Computed values

When CdSiPAs (No. 24) is calculated with r2SCAN meta-GGA (remark: without LO-TO splitting), the highest zone-center phonon is 462 cm-1.

When Ca3Fe2O5 (No. 71) is calculated with rVV10, the magnetic moment is 0.56 μB/atom.

When ScSbSe3 (No. 11) is calculated with PET-OMAD-S (machine-learned potential), the bulk modulus is 26 GPa.

When NbAl5 (No. 8) is calculated with HSE06 hybrid DFT, the density of states within about 0.2 eV of the Fermi level is 0.300 states/eV per atom.

When CaCdHgF6 (Imm2) (on the lattice of SrCaHgF6) is calculated with DFT (PBEsol), the lowest optical phonon at the zone centre (negative if imaginary) is 41.81 cm⁻¹, the mean electronic relative permittivity is 2.962 and the long-wavelength refractive index (mean over directions) is 1.721.

When YGaCO (No. 166) ([1-100] axis strained by -4.5%, remaining dimensions unchanged) is calculated with MVS, the calculated band gap is 0.81 eV.

We ran DFT (PBEsol) on K2CdCl2Br2 (I4/mmm) (on the lattice of Rb2CdCl2Br2) and found that its lowest optical phonon at the zone centre (negative if imaginary) is 26.79 cm⁻¹, its mean electronic relative permittivity is 3.017, its long-wavelength refractive index (mean over directions) is 1.737 and its birefringence (extraordinary less ordinary index) is 0.001.

When tetragonal hafnium dioxide (biaxially strained by -2.4% in the (001) plane) is calculated with r2SCAN meta-GGA, the volume is 10.5 Å³/atom. When unstrained HfO2 (P21/c) is measured, the volume is 11.53 Å³/atom (diffraction).

We ran SevenNet-l3i5+D3(BJ) (machine-learned potential) on TiP2O6F2 (P-3m1) (+0.75% biaxial strain in the (0001) plane) and found that its lowest optical phonon at the zone centre (negative if imaginary) is 30.18 cm⁻¹.

When NaAlS2 (No. 5) is calculated with mTASK (remark: doubtful), the hole mass (harmonic mean over directions) is 2.301 m_e.

We ran MACE-MPA-0 (machine-learned potential) on W2Ti3C5 (P-6m2) and found that its volume is 10.5 Å³/atom.

We ran DSH on K2Ba2BiSb (No. 115) (biaxially strained by -1.5% in the (100) plane) and found that its calculated band gap is 1.90 eV.

We ran N12 on Hf2Si2SeS (P4mm) and found that its formation energy is -1.16 eV/atom.

We ran DFT (PBEsol) on AuNi5Sn2 (No. 139) and found that its lowest optical phonon at the zone centre (negative if imaginary) is 53.37 cm⁻¹, its resistivity from phonons at 300 K (in the basal plane) is 19.02 μΩ cm, its resistivity from phonons at 300 K (along c) is 28.86 μΩ cm, its electron-phonon coupling constant λ is 0.186 and its electrons' mean free path at 300 K is 8.551 nm.

When AgAlO2 (P63/mmc) (+2.25% uniaxial strain along [1-100]) is calculated with AM05, the volume is 11.1 Å³/atom. Measurements on unstrained AgAlO2 (P63/mmc) find a volume of 11.09 Å³/atom (diffraction).

We ran HSE03 on ordered Al0.25Sc0.25In0.5N (No. 8) and found that its calculated band gap is 2.48 eV.

We ran DFT (PBEsol) on IrSnS (No. 14) (remark: doubtful) and found that its hole mass (harmonic mean over directions) is 0.360 m_e.

We ran PBEsol+DMFT on Zn5NiO6 (C2/m) (+4.5% shear strain between [100] and [010]) and found that its largest lasting moment of a d shell in the paramagnet is 1.886 μB and its largest instantaneous moment of a d shell is 1.915 μB.

When ordered Sc0.5Al0.5N (No. 123) is calculated with r2SCAN meta-GGA, the volume is 10.1 Å³/atom.

We ran r2SCAN+D3(BJ) on AgCuHgSnS4 (I-4) (+0.5% biaxial strain in the (100) plane) and found that its energy relative to the unstrained cell is 0.180 meV/atom and its mean in-plane stress, positive in tension is 0.254 GPa.

When BeCd2Se3 (P3m1) is calculated with HSE06 hybrid DFT, the calculated band gap is 1.88 eV.

When VIr (No. 221) is calculated with LAK, the calculated band gap is 0.00 eV.

When Mg3SSe2 (No. 71) is calculated with DFT-LDA, the formation energy is -1.39 eV/atom.

When CaMgGe (P63mc) is calculated with DFT-LDA, the calculated band gap is 0.00 eV.

When Nb2NiAl8 (No. 123) is calculated with DFT (PBEsol), the lowest optical phonon at the zone centre (negative if imaginary) is 119.4 cm⁻¹, the resistivity from phonons at 300 K (in the basal plane) is 38.82 μΩ cm, the resistivity from phonons at 300 K (along c) is 53.17 μΩ cm, the electron-phonon coupling constant λ is 0.744 and the electrons' mean free path at 300 K is 3.505 nm.

When SrMg2P2 (No. 164) ([0001] axis strained by +2.4%, remaining dimensions unchanged) is calculated with N12-SX, the calculated band gap is 2.11 eV.

When ScTiCo4Al2 (No. 123) is calculated with BLYP, the density of states within about 0.2 eV of the Fermi level is 0.565 states/eV per atom, the spin polarisation near the Fermi level is 64.31 % and the largest spin moment on one atom is 0.307 μB.

We ran SCAN+rVV10 on RbCsMgBrCl3 (I4mm) (+1% biaxial strain in the (001) plane) and found that its volume is 30.8 Å³/atom.

When ordered Y2Al0.5Ga0.5Si2 (No. 12) is calculated with DFT (PBEsol), the density of states within about 0.4 eV of the Fermi level is 0.486 states/eV per atom, the shear modulus (Hill average) is 59.71 GPa, the Young's modulus (Hill average) is 147.2 GPa, the highest zone-centre vibration of the computed cell is 383.8 cm⁻¹, the energy of mixing from Y2AlSi2 and Y2GaSi2 in the Immm structure is 1.255 meV/atom and the Poisson's ratio (Hill average) is 0.233.

We ran HISS on CrGe4 (No. 229) and found that its magnetic moment is 0.58 μB/atom.

We ran PET-OMat-S (machine-learned potential) on Mo8NbW (No. 2) and found that its bulk modulus is 245 GPa.

We ran r2SCAN meta-GGA on NbMoN (No. 129) (biaxially strained by +1% in the (001) plane) and found that its strain normal to the (001) plane is -0.571 %.